BaSrHfTiO6 (F-43m), on the lattice of BaSrHfZrO6 / PBE / average distance from each atom to its closest neighbor 2.238 Å / ⟨d_NN⟩ (Ti site, 6-fold coordination) 2.045 Å
BaMo6S8 (R-3), +1.6% biaxial strain in the (0001) plane / PBEsol / calculated bandgap energy 0.0 eV
barium tin oxide (Pm-3m), under 8 GPa pressure / PET-OMAD-S+D3(BJ) (machine-learned potential) (remark: without LO-TO splitting) / highest phonon wavenumber at q = 0 (without LO–TO splitting) 705 cm^-1 [lab value: BaSnO3 (cubic perovskite, Pm-3m): highest zone-centre phonon = 723 cm⁻¹ (single crystal, LO3 mode, flux-grown, far-IR spectroscopy)]
vacancy-ordered double perovskite cesium hexachlorotungstate(IV) (Fm-3m) / LAK (remark: doubtful: it includes the strain energy of another functional's geometry) / heat of formation -1.7 eV/atom [lab value: formation enthalpy = -1446 kJ/mol (298 K, combustion calorimetry)]
CaEuAl8 (Cmmm) / AM05 (remark: doubtful) / density of states within about 0.2 eV of the Fermi energy 0.335 states/eV per atom / spin polarization near E_F 11.76 %
β-Si3N4 (P63/m), -1% biaxial strain in the (0001) plane / GFN1-xTB (tight binding) / atomic volume 11 Å³/atom [lab value: unstrained Si3N4 (P63/m): volume = 10.42 Å³/atom (diffraction)]
MgRh4O8 (R3m) / PBEsol (remark: doubtful) / heat of formation -0.9 eV/atom
In3Ga2AlN6 (Cm) / PBE / ⟨d_NN⟩ (N site, 4-fold coordination) 2.071 Å
magnesium germanium nitride (P3m1), sheared by +4.5% between the [1-100] and [0001] axes / PBE (remark: without LO-TO splitting) / highest phonon wavenumber at q = 0 (without LO–TO splitting) 794 cm^-1
ScZnAlC2 (P-4m2) / MACE-MPA-0 (machine-learned potential) / frequency of the lowest Γ-point optical mode (negative values denote imaginary frequencies) 71.28 cm^-1
zirconium diselenide (P42/nmc) / SCAN (remark: doubtful: it includes the strain energy of another functional's geometry) / heat of formation -1.3 eV/atom
Sn2Si3CGe4 (Imm2), +2% biaxial strain in the (001) plane / r2SCAN / distance from carbon to the furthest atom in its first coordination sphere 2.332 Å / perpendicular strain ε_⊥ along the (001) normal -1.605 %
PbGe3 (Cmcm) / PBE / arithmetic mean of the Voigt and Reuss shear moduli 25.37 GPa / aggregate Young's modulus Y (VRH) 63.97 GPa / Poisson's ratio (Voigt–Reuss–Hill average) 0.261 / speed of sound (longitudinal, polycrystalline) 3.553 km s⁻¹ / transverse wave speed c_T in a polycrystalline solid 2.022 km s⁻¹ / Debye temperature (elastic) 219.2 K
TaNbN2 (Pmm2), +1% biaxial strain in the (010) plane / PBE / strain energy E_s 4.683 meV per atom / average of the two in-plane principal stresses (tension taken as positive) 7.046 GPa
Cd2TiSnO6 (R3), (0001)-plane biaxial strain: +1% / HSE06 / calculated bandgap energy 3.7 eV
GaAlAs2 (Cm), +2% biaxial strain in the (001) plane / r2SCAN / CBM effective mass 0.11 m0